Simulation summary

## geikielite (MgTiO3)
r²SCAN results
lattice constant a: 5.055 Å
lattice constant c: 13.87 Å
density: 3.903 g/cm³
mean distance to the nearest neighbour: 1.906 Å
mean distance from Ti to its 6 nearest neighbours: 1.985 Å
experiment: a = 5.054, c = 13.898 Å (ilmenite, ceramic, hexagonal setting, X-ray diffraction), density 3.91 g/cm³ (298 K)